formula, space group, case, functional, volume [Å3/atom], experiment
C15 TiCo2, Fd-3m, -, SevenNet-0 (machine-learned potential), 12.3, volume 12.55 Å³/atom (diffraction)
half-Heusler MnNiSb, -, -, PBE, 17.2, volume 17.35 Å³/atom (diffraction)
Pb₂Sr₂O₃S, Fmm2, "(001) biaxial strain, ε = -0.8%", rev-vdW-DF2, 21.1, -
InAl₃Ni₄, Im3̄m, -, PBEsol, 12.6, -
InAgK₂Cl₆, Fm3̄m, -, PBE, 28.9, -
CaMn2Sb2, P-3m1, -1.6% biaxial strain in the (0001) plane, r2SCAN, 25.9, -
Al₉Co₂Eu, P6/mmm, +4.5% uniaxial strain parallel to [11̄00], PBE, 17.8, "unstrained Al9Co2Eu (P6/mmm): volume 17.40 Å³/atom (293 K, diffraction)"
Ti₃NbO₈, P2/m, -, PBE, 11.0, -
PbLa₂, P6₃/mmc, -, PET-OMat-S (machine-learned potential), 33.2, -
HfGeO₄, P4̄2₁m, -, PBEsol, 10.9, HfGeO4 (I41/a): volume 10.34 Å³/atom (diffraction)
PbCsI₃, I4/mcm, -, AM05, 48.9, "PbCsI3 (Pnma): volume 47.46 Å³/atom (295 K, diffraction)"
Ti₂MgO₅, Cmc2₁, -, BLYP, 12.1, Ti2MgO5 (Cmcm): volume 11.37 Å³/atom (diffraction)
rhombohedral RbGeI₃, -, -, PET-MAD-S 1.6 (machine-learned potential), 44.1, RbGeI3 (Pm-3m): volume 43.07 Å³/atom (diffraction)
Co₂RhTa, P4/mmm, -, PET-OMat-S (machine-learned potential), 13.0, -
B₂NSb, P6̄m2, -, rev-vdW-DF2, 15.4, -
Al₄N₃F₃, C2, "(001) biaxial strain, ε = +2%", r2SCAN, 9.9, -
Sn2GeSi, Cm, -, PBE, 28.7, -
InB₂AlP₄, Amm2, +2% uniaxial strain parallel to [001], PBE, 17.2, -
Li₅Cl₄Br, Immm, at 10 gigapascals, PET-OMAD-S (machine-learned potential), 14.0, -
PdCoSi₂, P2₁, -1.5% uniaxial strain parallel to [010], PBEsol, 12.1, -
AlV, P-6m2, -, MACE-MPA-0 (machine-learned potential), 14.6, -
Be₄TeSe₃, P4̄3m, -, PBEsol, 18.2, -
HgS, P6₃mc, -2% uniaxial strain parallel to [112̄0], SevenNet-l3i5 (machine-learned potential), 26.9, unstrained HgS (F-43m): volume 25.05 Å³/atom (diffraction)
Si₂CGe, R3m, -, PBE, 15.5, -
fcc Mo, -, -, r²SCAN+rVV10, 15.8, Mo (Im-3m): volume 15.58 Å³/atom (diffraction)
Mn₂CuAgAs₂, P4̄m2, -, PBEsol, 14.9, -
ZnSnO₂, P3m1, -, vdW-DF-C09, 15.0, -
Ba3HfSnO7, I4mm, -, PBEsol, 15.5, -
TaSrP₂Br, Ima2, -, PBEsol, 24.3, -
Ta, Im-3m, -, LDA, 17.1, volume 18.06 Å³/atom (diffraction)
Ga₄Te₂SeS, P3m1, "(0001) biaxial strain, ε = +1.2%", PBEsol+D3(BJ), 25.3, -
Sn₅MgO₆, P4mm, "(001) biaxial strain, ε = +1.2%", MACE-MPA-0+D3(BJ) (machine-learned potential), 18.0, -